| crystal | symmetry | system | theory | remark | result | measured |
|---|---|---|---|---|---|---|
| Mg2Ag6Ga3 | P-1 | (1-11) surface | DFT (r2SCAN) | - | surface energy 0.89 J/m² | - |
| LuZnFeO4 | No. 10 | - | hybrid DFT (HSE06) | - | largest atomic moment 3.91 μB; magnetisation 0.00 T; lead of parallel spins over the best other order -92 meV per magnetic atom | - |
| V3GaN | No. 63 | (1 3 0) face | DFT (r2SCAN) | - | adsorption energy of whole H2 in r2SCAN -0.50 eV | - |
| ordered ZnSe0.5S0.5 | No. 160 | - | hybrid DFT (HSE06) | - | calculated band gap 2.54 eV | - |
| RbGeS2 | Pnma | - | DFT (r2SCAN) | - | formation energy -0.93 eV per atom | - |
| Nb3SbTe3 | No. 176 | (11-20) face | r2SCAN+rVV10 | - | surface energy 1.00 J/m² | - |
| Cu8Al15RhO32 | No. 12 | - | r2SCAN+U | - | volume 9.4 Å³ per atom | - |
| In2Te5 | C2/m | - | r2SCAN+rVV10 | - | volume 34.7 Å³ per atom | In2Te5 (C2/c): volume 35.19 Å³/atom (diffraction) |
| CuGaSeS | I212121 | Co on Ga's site | the study of a defect (r2SCAN, against HSE06's band edges) | - | defect's formation energy in mid-gap, under the growth that favours it -0.12 eV | - |
| Nb3As | No. 223 | (2 1 1) face | the study of adsorption in HSE06+D4 (starting from r2SCAN's structures) | - | adsorption energy of O by HSE06+D4 -2.669 eV | - |
| ordered Sn0.5Ge0.5Te | No. 160 | no spin | DFT (r2SCAN) | - | density 6.08 g/cm³; cohesive energy 3.05 eV/atom | - |
| LiI·H2O | No. 51 | scheme: MBD-FI, parts: layers | HSE06 without dispersion (on r2SCAN+rVV10's structures) | - | exfoliation energy in HSE06 without a dispersion term 18.1 meV/Å² | - |
| YGe3 | No. 63 | elements: metals | DFT (PBEsol) | - | energy of the cheapest swap of two unlike atoms 2.66 eV | - |
| Mg3Cd2Te5 | R3m | - | r2SCAN+rVV10 | - | magnetic moment 0.00 μB per atom | - |
| PtGaSe | No. 29 | - | DFT (r2SCAN) | - | bulk modulus 120 GPa | - |
| TlBiP2S6 | No. 4 | (1 0 -1) face | r2SCAN+rVV10 | - | ionization energy 6.15 eV | - |
| BaSiO3 | P212121 | - | G0W0 with the Bethe-Salpeter equation (from r2SCAN) | - | calculated binding energy of the exciton that the optical gap counts 0.73 eV | - |
| RbScS2 | P63/mmc | - | DFT (r2SCAN) | - | volume 24.3 Å³ per atom | RbScS2 (R-3m): volume 23.98 Å³/atom (293 K, diffraction) |
| Ni5Pt4 | No. 139 | - | DFT (r2SCAN) | - | volume 12.9 Å³ per atom | - |
| TaNi | No. 166 | - | DFT (r2SCAN) | the magnetic order is undecided | largest atomic moment 0.54 μB; magnetisation 0.11 T; size of the spin polarisation at Fermi level 3 %; lead of parallel spins over the best other order 0.0 meV per magnetic atom | - |
| Bi16MnTi15O56 | No. 2 | - | DFT (r2SCAN) | - | density 7.43 g/cm³; energy above competing phases 38 meV/atom; cohesive energy 5.41 eV/atom | - |
| SrCu | No. 194 | - | rev-vdW-DF2 | - | density 4.11 g/cm³; energy above competing phases -23 meV/atom; states at Fermi level 0.54 per eV per atom | - |
| CuCd2GaTe4 | No. 121 | - | DFT (r2SCAN) | - | electronic permittivity by r2SCAN 9.15 | - |
| Hf3Al3C5 | No. 194 | isolated S solute atom | DFT (r2SCAN) | - | heat of solution of S on C's site -0.55 eV; heat of solution of S on C's site at saturation 1.67 eV; change of volume by one atom of S on C's site 10.0 Å³ | - |